DFT results

## Mg2IrPtCu4 [I4/mmm]
SevenNet-l3i5 (machine-learned potential) results
GH: 56.77 GPa
E_Hill: 149.5 GPa
elastic constant C11: 230.0 GPa
elastic constant C12: 69.58 GPa
elastic constant C13: 110.1 GPa
elastic constant C33: 185.6 GPa

## BeZn4S5 [I-4m2]
PET-MAD-S 1.6 (machine-learned potential) results
GH: 39.24 GPa
E_Hill: 101.1 GPa
elastic constant C11: 140.4 GPa
elastic constant C12: 33.54 GPa
elastic constant C13: 63.26 GPa
elastic constant C33: 114.5 GPa

## 2H-aluminum nitride
PET-OMAD-S (machine-learned potential) results
GH: 117.1 GPa
E_Hill: 292.1 GPa
elastic constant C11: 370.1 GPa
elastic constant C12: 130.8 GPa
elastic constant C13: 93.83 GPa
elastic constant C33: 362.0 GPa
lab value: shear modulus 137 GPa (ceramic, 298 K), Young's modulus 350 GPa (typical value), C11 410.5 GPa (single crystal, 300 K), C12 140 GPa (wurtzite, 300 K), C13 99 GPa, C33 390 GPa (wurtzite, 300 K)

## ordered P2Se0.75S0.25 [Cm]
rVV10 results
GH: 23.15 GPa
E_Hill: 54.59 GPa
ω_max(Γ) of the simulation cell: 442.4 cm-1
energy of mixing ΔE_mix (reference states: P2Se and P2S, both in space group P21/m): -0.072 meV per atom
νH: 0.179

## MoGeSi [I4mm]
PET-OMAD-S (machine-learned potential) results
GH: 141.8 GPa
E_Hill: 339.2 GPa
elastic constant C11: 338.9 GPa
elastic constant C12: 109.5 GPa
elastic constant C13: 91.73 GPa
elastic constant C33: 412.1 GPa

## TiGe3C4 [P3m1]
PET-OMAD-S (machine-learned potential) results
GH: 92.94 GPa
E_Hill: 236.2 GPa
elastic constant C11: 336.1 GPa
elastic constant C12: 100.7 GPa
elastic constant C13: 78.77 GPa
elastic constant C33: 355.2 GPa

## Cd3HgZn3Se7 [R3m]
DFT-PBEsol results
GH: 18.92 GPa
E_Hill: 50.98 GPa
elastic constant C11: 83.07 GPa
elastic constant C12: 40.60 GPa
elastic constant C13: 38.97 GPa
elastic constant C33: 99.60 GPa

## full-Heusler MnRh2Sb [Fm-3m]
DFT-HSE06 results
remark: doubtful: the cell is unstable against strain in DFT
GH: 82.55 GPa
E_Hill: 214.3 GPa
elastic constant C11: 264.7 GPa
elastic constant C12: 132.7 GPa
elastic constant C44: 95.88 GPa
νH: 0.298

## ordered Hf0.75Zr0.25N [P4/mmm]
MACE-MPA-0 (machine-learned potential) results
GH: 126.7 GPa
E_Hill: 329.2 GPa
elastic constant C11: 432.9 GPa
elastic constant C12: 225.0 GPa
elastic constant C13: 160.3 GPa
elastic constant C33: 505.8 GPa

## Ta2Ti2VN5 [P-6m2]
PET-OMat-S (machine-learned potential) results
GH: 199.1 GPa
E_Hill: 487.3 GPa
elastic constant C11: 564.0 GPa
elastic constant C12: 141.5 GPa
elastic constant C13: 129.5 GPa
elastic constant C33: 732.7 GPa

## La2Ni2Ga [Immm]
SevenNet-l3i5 (machine-learned potential) results
GH: 16.66 GPa
E_Hill: 46.81 GPa
νH: 0.405
isotropic aggregate VP: 3.736 km s⁻¹
polycrystalline transverse sound velocity: 1.492 km s⁻¹
elastic Debye temperature θD: 183.5 K

## Mg3InAlS6 [R3m]
PET-OMat-S+D3(BJ) (machine-learned potential) results
GH: 14.84 GPa
E_Hill: 41.10 GPa
elastic constant C11: 79.88 GPa
elastic constant C12: 49.50 GPa
elastic constant C13: 44.61 GPa
elastic constant C33: 98.58 GPa

## ordered NiZr0.5Ti0.5O3 [R3]
PET-OMat-S (machine-learned potential) results
GH: 76.59 GPa
E_Hill: 198.2 GPa
ω_max(Γ) of the simulation cell: 660.0 cm-1
energy of mixing ΔE_mix (reference states: NiTiO3 and NiZrO3, both in space group R-3): 1.588 meV per atom
νH: 0.294
isotropic aggregate VP: 7.019 km s⁻¹

## LuZrPd2Sb2 [P-3m1]
MACE-MPA-0 (machine-learned potential) results
GH: 27.92 GPa
E_Hill: 74.93 GPa
elastic constant C11: 189.3 GPa
elastic constant C12: 103.0 GPa
elastic constant C13: 74.56 GPa
elastic constant C33: 58.26 GPa

## Bi2STeBr2 [P3m1]
PET-MAD-S 1.6+D3(BJ) (machine-learned potential) results
GH: 12.57 GPa
E_Hill: 31.64 GPa
elastic constant C11: 51.21 GPa
elastic constant C12: 18.87 GPa
elastic constant C13: 11.37 GPa
elastic constant C33: 25.43 GPa

## Ba2Al2Se5 [P-3m1]
vdW-DF3-opt1 results
GH: 10.30 GPa
E_Hill: 28.65 GPa
elastic constant C11: 45.17 GPa
elastic constant C12: 39.53 GPa
elastic constant C13: 38.74 GPa